According to MACE-MPA-0 (machine-learned potential), Fe2CoNi (P4/mmm) has a bulk modulus B of 151 GPa. According to GFN1-xTB (tight binding), ordered Ge<sub>0.75</sub>Si<sub>0.25</sub> (P6<sub>3</sub>mc) has a volume of 24 Å3/atom. At the rev-vdW-DF2 level, ordered W<sub>0.5</sub>Mo<sub>0.5</sub>O<sub>3</sub> (Imma) shows a volume of 14 Å3/atom. According to LDA, a sheet of HfTiSe4 (+2% uniaxial strain along a shortest lattice vector) has a strain energy E<sub>s</sub> of 3.289 meV atom⁻¹ and an in-plane uniaxial stress (+ tensile, − compressive) of 1.375 N/m. According to RPBE, Fe<sub>3</sub>O<sub>2</sub>F<sub>4</sub> (Pmn2<sub>1</sub>) (remark: not the ground state) has a net magnetic moment μ of 1.6 Bohr magnetons per atom. According to rev-vdW-DF2, AlB7P8 (Pmm2) (at 2 GPa) (remark: doubtful: the gap is so narrow that the bands may be crossed or inverted) has a calculated E<sub>g</sub>^dir of 0.440 eV. According to PBEsol, FeNiSi2 (P21) (-1.5% biaxial strain in the (001) plane) has a calculated band gap E<sub>g</sub> of 0.0 eV. According to SCAN, CdAl<sub>2</sub>SnO<sub>6</sub> (P-6m2) has an average DOS within approximately ±0.2 eV of the Fermi level of 0.102 states/eV per atom. At the PBE level, Sc<sub>3</sub>InGaN<sub>5</sub> (I4mm) (-0.5% uniaxial strain along [001]) shows a volume of 12 Å3/atom. According to MS2, CsCl-type TaMo has an E<sub>f</sub> of -0.2 eV/atom. According to PW91, ZrN (P63/mmc) (remark: without LO-TO splitting) has a highest Γ-point phonon frequency of 623 cm⁻¹. Experiment gives AlCo (B2, Pm-3m) a density of 6.14 g/cm³ (from lattice parameters). At the PBEsol level, AlCo (P4/nmm) shows a density ρ of 5.853 g/cm^3, an average nearest-neighbor distance ⟨d<sub>NN</sub>⟩ of 2.400 Å, a lattice constant a of 2.994 Å, a c-axis lattice parameter of 5.440 Å and an average Co-site bond length (10 nearest neighbors) of 2.536 Å. According to Stillinger-Weber (force field), ordered ZnS<sub>0.75</sub>Se<sub>0.25</sub> (P3m1) (+0.5% biaxial strain in the (11-20) plane) has a strain energy E<sub>s</sub> of 0.384 meV atom⁻¹ and an average in-plane stress (tensile positive) of 0.570 GPa. According to r2SCAN, a 2D sheet of CuAlPBr (-0.5% biaxial strain in its plane) has a calculated band gap E<sub>g</sub> of 0.0 eV. According to PBEsol, HfTiCSi (Pmn2<sub>1</sub>) (-2.4% biaxial strain in the (001) plane) has a lattice constant a of 2.967 Å, a cell parameter along the b axis of 6.788 Å, a c-axis lattice parameter of 5.117 Å, a density ρ of 8.588 g/cm^3, an average nearest-neighbor distance ⟨d<sub>NN</sub>⟩ of 2.181 Å and a min. Ti–1NN distance of 2.101 Å. Experimentally, MgGeO3 (Pbca) has an optical gap of 5.68 eV (polycrystal, 295 K, diffuse reflectance). At the LDA level, ilmenite-type MgGeO3 (R-3) shows a calculated band gap E<sub>g</sub> of 4.3 eV. At the PBEsol level, Ti<sub>3</sub>SiO<sub>8</sub> (C2/m) (-1% biaxial strain in the (001) plane) shows a maximum first-shell O–neighbour separation r<sub>max</sub> of 1.979 Å and a strain along the (001) plane normal of 1.151 %. According to revPBE, ordered Ge<sub>0.125</sub>Si<sub>0.875</sub> (P-4m2) (-3% biaxial strain in the (001) plane) has a strain energy E<sub>s</sub> of 20.15 meV atom⁻¹ and an average in-plane stress (tensile positive) of -5.282 GPa. According to AM05, ZrSi5C4Ge2 (Pmm2) (remark: doubtful: it includes the strain energy of another functional's geometry) has an E<sub>f</sub> of 0.2 eV/atom. At the PBE+D3(BJ) level, Bi<sub>2</sub>Te<sub>2</sub>Se (R-3m) (-1% biaxial strain in the (0001) plane) shows a volume of 31 Å3/atom. At the PBE+D3(BJ) level, ordered W<sub>0.5</sub>Mo<sub>0.5</sub>Se<sub>2</sub> (P-6m2) shows a hole effective mass m<sub>h</sub>* harmonically averaged over directions of 0.887 m0. According to rev-vdW-DF2, PbGeCSi (P3m1) (at 1.5 GPa) has a dilatation ΔV/V of -2.591 %. At the r2SCAN level, Bi<sub>2</sub>Cr<sub>2</sub>O<sub>7</sub> (Fd-3m) shows a maximum site-projected spin moment of 3.690 Bohr magnetons. At the r2SCAN level, In<sub>4</sub>TeSe<sub>2</sub>S (Fmm2) (-3% biaxial strain in the (001) plane) shows a maximum first-shell In–neighbour separation r<sub>max</sub> of 3.626 Å and a strain along the (001) plane normal of 2.738 %. According to LDA, NbWTe4 (P-6m2) ([1-100] axis strained by +2%, remaining dimensions unchanged) has an average DOS within approximately ±0.2 eV of the Fermi level of 0.562 states/eV per atom. According to HSE06@PBE, a 2D sheet of SnBiInTe<sub>4</sub> (+1.5% biaxial strain in its plane) has a calculated E<sub>g</sub>^dir of 1.008 eV. According to MACE-MPA-0 (machine-learned potential), Zn<sub>2</sub>AgBiO<sub>4</sub> (Pmc2<sub>1</sub>) has a volume of 14 Å3/atom. According to PBEsol, Fe<sub>4</sub>CoPdNi<sub>2</sub> (Amm2) (+3% biaxial strain in the (001) plane) has a volume of 12 Å3/atom. At the revPBE level, a 2D sheet of SnSSe (remark: doubtful) shows an electron affinity χ of 5.7 eV. According to PBE, TeMoO6 (P4mm) (on the lattice of WMoO6) (remark: without LO-TO splitting) has a highest Γ-point phonon frequency of 936 cm⁻¹. According to PBE+U, LiHgCrF<sub>6</sub> (P-31c) has a net magnetic moment μ of 0.3 Bohr magnetons per atom. At the r²SCAN+rVV10 level, SbNbN<sub>2</sub>Cl<sub>2</sub> (R3m) (+4.5% shear strain between [1-100] and [0001]) shows a strain energy E<sub>s</sub> of 1.538 meV atom⁻¹ and a shear stress of 0.663 GPa.